Formula; Symmetry; System; lab value; Method; Result
alpha-titanium; -; +3% shear strain between [11-20] and [1-100]; -; hybrid DFT (HSE06); "N(E) within ~0.2 eV of E_F 0.581 states/eV per atom; mean carrier speed at the Fermi energy 4.115 10⁵ m/s; E_strain 2.504 meV per atom; shear stress 1.733 GPa"
Zr2InN; P63/mmc; +1.5% uniaxial strain along [0001], other dimensions held; -; DFT-PBEsol; "N(E) within ~0.2 eV of E_F 0.402 states/eV per atom; E_strain 2.684 meV per atom; applied uniaxial stress (σ > 0 for tension) 3.373 GPa"
SrCaAg2; Amm2; -; -; BEEF-vdW; "N(E) within ~0.2 eV of E_F 0.636 states/eV per atom; mean carrier speed at the Fermi energy 5.170 10⁵ m/s"
LaCo2Ga2B; P4/mmm; -; -; r²SCAN-L; "N(E) within ~0.2 eV of E_F 0.448 states/eV per atom; DOS spin polarization near E_F 42.14 %; maximum local spin moment 0.758 μB"
PtPd2Li; P4/mmm; -; -; r²SCAN-L; "N(E) within ~0.2 eV of E_F 0.851 states/eV per atom; mean carrier speed at the Fermi energy 3.544 10⁵ m/s"
Ca3Li2Al; P4/mmm; -; -; DFT (r2SCAN); "N(E) within ~0.2 eV of E_F 0.678 states/eV per atom; orientationally averaged unscreened plasma frequency 4.484 eV; bare in-plane plasma frequency ω_p,ab 4.736 eV; Drude plasma energy ħω_p along the c axis 3.934 eV; ρ × λ (directional average) 15.36 10⁻¹⁶ Ω m²; (ρλ)_ab 13.62 10⁻¹⁶ Ω m²"
YNiInSi2; I-4m2; -; -; hybrid DFT (HSE06); N(E) within ~0.2 eV of E_F 0.321 states/eV per atom
LaSc3S4; Pm-3m; -0.75% biaxial strain in the (001) plane; -; MS2; N(E) within ~0.2 eV of E_F 0.552 states/eV per atom
GaAs (gallium monoarsenide); P63/mmc; -; -; AM05; N(E) within ~0.2 eV of E_F 0.424 states/eV per atom
In; Cmcm; -; -; HSE12s; N(E) within ~0.2 eV of E_F 0.422 states/eV per atom
WRu2Cu; Ama2; -; -; r²SCAN+SOC; N(E) within ~0.2 eV of E_F 0.726 states/eV per atom
Hf2TiSe4Te2; P3m1; +2.25% shear strain between [11-20] and [0001]; -; rVV10; "N(E) within ~0.2 eV of E_F 0.282 states/eV per atom; E_strain 0.466 meV per atom; shear stress 0.253 GPa"
Ca3AlO; Pm-3m; -; -; v2-sregTM; N(E) within ~0.2 eV of E_F 0.700 states/eV per atom
CoPt2; Immm; -; -; r²SCAN+SOC; "N(E) within ~0.2 eV of E_F 0.770 states/eV per atom; maximum local spin moment 2.152 μB; maximum on-site orbital magnetic moment (absolute value) 0.055 μB"
MgIr2Sn2; P-3m1; -0.75% biaxial strain in the (11-20) plane; -; DFT (r2SCAN); "N(E) within ~0.2 eV of E_F 0.378 states/eV per atom; E_strain 1.680 meV per atom; ⟨σ_∥⟩ (tension positive) -1.911 GPa"
Nb7Au; P4/mmm; -; -; HSE12s; N(E) within ~0.2 eV of E_F 0.711 states/eV per atom
CuZnAs; Cmcm; -; -; DFT (LDA); N(E) within ~0.2 eV of E_F 0.322 states/eV per atom
ordered NbTe0.5Se1.5; P3m1; -; -; HISS; N(E) within ~0.2 eV of E_F 0.758 states/eV per atom
Hf4PtPd; P4/mmm; -2.4% uniaxial strain along [001]; -; TM; "N(E) within ~0.2 eV of E_F 0.507 states/eV per atom; E_strain 3.567 meV per atom; applied uniaxial stress (σ > 0 for tension) -2.627 GPa"
HfMoS3Te; P3m1; -; -; mBEEF; N(E) within ~0.2 eV of E_F 0.538 states/eV per atom
SbB3N4; P-4m2; -; -; mBEEF; N(E) within ~0.2 eV of E_F 0.155 states/eV per atom
CaNi2Ge2; I4/mmm; -; -; TM; N(E) within ~0.2 eV of E_F 0.635 states/eV per atom
CoCu8; I4/mmm; -; -; r²SCAN+rVV10; "N(E) within ~0.2 eV of E_F 0.335 states/eV per atom; DOS spin polarization near E_F -9.41 %; maximum local spin moment 1.849 μB"
L12 Ni3Co; -; -; Ni3Co (alloy, Fm-3m): ordered moment 1.9 μB (for Co, neutron diffuse scattering); TPSS; "N(E) within ~0.2 eV of E_F 1.433 states/eV per atom; mean carrier speed at the Fermi energy 2.479 10⁵ m/s; DOS spin polarization near E_F -79.45 %; maximum local spin moment 1.697 μB"
L12 TaRh3; Pm-3m; -; -; r²SCAN+rVV10; "N(E) within ~0.2 eV of E_F 0.480 states/eV per atom; mean carrier speed at the Fermi energy 5.611 10⁵ m/s"
LaCr2Si2C; P4/mmm; -; -; DFT-PBEsol; N(E) within ~0.2 eV of E_F 0.711 states/eV per atom
ordered Si0.5Ge0.25Sn0.25; P3m1; at 1.5 GPa; -; LDA (VWN); N(E) within ~0.2 eV of E_F 0.141 states/eV per atom
TiAs (titanium monoarsenide); P63/mmc; at 7.5 GPa; -; hybrid DFT (HSE06); N(E) within ~0.2 eV of E_F 0.287 states/eV per atom
Rh2CuAl; P4mm; -; -; r²SCAN+rVV10; "N(E) within ~0.2 eV of E_F 0.816 states/eV per atom; mean carrier speed at the Fermi energy 3.178 10⁵ m/s"
TiNi2Al3; P4/mmm; -; -; DFT (r2SCAN); N(E) within ~0.2 eV of E_F 0.518 states/eV per atom
VRh; P2/m; +2% biaxial strain in the (001) plane; -; optB88-vdW; "N(E) within ~0.2 eV of E_F 0.816 states/eV per atom; E_strain 13.01 meV per atom; ⟨σ_∥⟩ (tension positive) 7.276 GPa"
MnOsAl; P4/nmm; +1% uniaxial strain along [100]; -; DFT-PBEsol; "N(E) within ~0.2 eV of E_F 0.884 states/eV per atom; E_strain 0.903 meV per atom; applied uniaxial stress (σ > 0 for tension) 2.520 GPa"